orthorhombic silicon disulfide | DFT-LDA | computed band gap: 2.3 eV
pyrite-type magnesium ditelluride | DFT (PBEsol) (remark: without LO-TO splitting) | top optical phonon: 227 cm-1
zirconium monosilicide (Pnma), on the lattice of TiSi | DFT (PBEsol) | density of states within about 0.2 eV of the Fermi level: 0.223 states/eV per atom
NbMoGe4 (P4/mmm) | r2SCAN meta-GGA | volume: 16 Å³/atom
WSiC2 (P-4m2), on the lattice of TiSiC2 | DFT-LDA | computed band gap: 0.0 eV
boron nitride (F-43m) | DFT (PBE) | Poisson's ratio (Hill average): 0.117 | longitudinal speed of sound in a polycrystal: 15.94 km/s | transverse speed of sound in a polycrystal: 10.50 km/s | elastic Debye temperature: 1888 K; vs measured: Poisson's ratio 0.121 (cubic, 298 K, isotropic aggregate average from single-crystal elastic constants), longitudinal speed of sound 16420 m/s, or 16.42 km/s (zincblende, orientational average, from measured elastic moduli), transverse speed of sound 11.2 km/s (zinc blende, orientational average, inelastic X-ray scattering), Debye temperature 1730 K (cubic, zinc blende)
HfPtSi (F-43m), +1.5% biaxial strain in the (111) plane, other dimensions held | SevenNet-l3i5 (machine-learned potential) | energy relative to the unstrained cell: 8.294 meV/atom | mean in-plane stress, positive in tension: 4.564 GPa
wurtzite CdS (P63mc), +1.5% biaxial strain in the (0001) plane | PET-OMat-S (machine-learned potential) | volume: 27 Å³/atom; vs measured: unstrained CdS (P63mc): volume 25.12 Å³/atom (diffraction)
Cu3AlIn2O6 (C2/m) | revPBE+D3 | mean electron mass: 0.50 m_e
zinc-blende BP (F-43m), +1.5% uniaxial strain along [111], other dimensions held | GW (G₀W₀@PBE) | computed band gap: 1.9 eV; vs measured: unstrained BP (zinc blende, F-43m): band gap 2.0 eV
NaNCO (R3m), -0.75% biaxial strain in the (0001) plane | DFT (PBEsol) (remark: without LO-TO splitting) | top optical phonon: 2272 cm-1
Hf2TiCN2 (P3m1) | DFT (PBEsol) | energy of formation: -1.6 eV/atom